First-principles data

[DFT-r2SCAN] hexagonal IrPt2B2 in P63/mmc, #194: average volume per atom = 12.0 Å3/atom
[DFT-r2SCAN] tetragonal MgIr3B2 in I-4m2, #119: average volume per atom = 12.2 Å3/atom
[r2SCAN+rVV10] hexagonal LaAuSb in P63/mmc, #194: average volume per atom = 26.6 Å3/atom; vs expt.: volume = 26.13 Å³/atom (295 K, diffraction)
[DFT-r2SCAN] monoclinic K2ZrO2(O2) in C2/c, #15: average volume per atom = 16.7 Å3/atom
[DFT-r2SCAN] orthorhombic CsBi2F7 in Pmmn, #59, ISPIN = 1: average volume per atom = 19.2 Å3/atom
[DFT-PBE] tetragonal Ni3Pt2Be2 in I4/mmm, #139: average volume per atom = 11.2 Å3/atom
[r2SCAN+rVV10] TlCuS in P4/nmm: average volume per atom = 20.5 Å3/atom
[r2SCAN+rVV10] orthorhombic BaGe in Cmcm, #63: average volume per atom = 32.4 Å3/atom; vs expt.: volume = 32.45 Å³/atom (diffraction)